Computed values

KLiGeCl4 (P21/m) / r2SCAN + spin-orbit coupling / VB spin splitting: 0.00 meV / valence-band spin-splitting constant: 0.00 eV Å / spin-orbit-induced spin splitting in the conduction band: 0.00 meV / conduction-band spin-splitting constant α: 0.00 eV Å
Ba2Ca2Cu3HgO8 (P4/mmm) / r2SCAN / antiferromagnetic transition temperature: 211 K / mean-field estimate of the ordering temperature: 373 K / Weiss constant θ: -331 K / total magnon bandwidth W_mag: 558 meV / largest spin-wave velocity: 150 km s⁻¹ / minimum magnon velocity v_min: 9.1 km s⁻¹
La5GaSe8 (I-4) / r2SCAN+rVV10 / linear pressure coefficient of E_g: -56.2 meV/GPa / calculated derivative of the band gap with respect to ln V: 3.54 eV / calculated slope of the minimum direct gap vs. ln(V/V_0): 2.41 eV / hydrostatic bulk modulus: 62.9 GPa
TiCoIrAl (F-43m) / r2SCAN / optical dielectric constant (real part, 633 nm): 15 / absorptive part ε_2 of the complex permittivity for 633 nm light: 13
YAg2Al5 (Immm) / r2SCAN / optical dielectric constant (real part, 633 nm): -2.3 / absorptive part ε_2 of the complex permittivity for 633 nm light: 33
U(PO4)(OH) (Cmce) / r2SCAN+U / volume per atom: 12.5 Å3/atom [observed: volume 12.10 Å³/atom (293 K, diffraction)]
LiFe2P3O10 (P21/m) / r2SCAN+U / convex hull distance ΔE_hull: 0.0 meV/atom / crystal density: 3.47 g/cc
Y2Zn2In3 (Cmcm) / r2SCAN / free-carrier plasma frequency: 3.01 eV / rms Fermi velocity ⟨v_F²⟩^(1/2): 5.57 ×10⁵ m/s / ρλ: 32.8 ×10⁻¹⁶ Ω m² / smallest intraband plasma frequency: 2.14 eV / maximum plasma energy ħω_p: 4.15 eV / figure of merit ρλ along the optimal transport axis: 17.9 ×10⁻¹⁶ Ω m²